Computed values

[DFT-PBE] VMoN2 in P-6m2: electronic density of states near the Fermi level (within about 0.2 eV) = 0.479 states/eV per atom, avg. Fermi velocity v_F = 4.206 10⁵ m/s
[CHGNet 0.3.0 (machine-learned potential)] PdSb2 in Pa-3, -3% uniaxial strain along [110]: elastic strain energy = 1.101 meV/atom, uniaxial stress (tension positive) = -0.487 GPa
[DFT-PBE] V6Ir7Ga8Al8 in I4mm: a-axis lattice constant = 8.549 Å, cell length c = 12.18 Å
[DFT-PBEsol] alpha-Sn in Fd-3m: electronic density of states near the Fermi level (within about 0.2 eV) = 0.068 states/eV per atom, Voigt–Reuss–Hill shear modulus = 21.77 GPa, Young's modulus E in the Hill approximation = 55.75 GPa, C11 = 62.76 GPa, C12 = 32.12 GPa, C44 = 27.54 GPa; vs observed: C11 69.1 GPa (α (diamond cubic)), C12 29 GPa (diamond), C44 32 GPa (inelastic neutron scattering data); Sn (I41/amd): shear modulus 18.4 GPa (cast); Sn (β (tetragonal), I41/amd): Young's modulus 44 GPa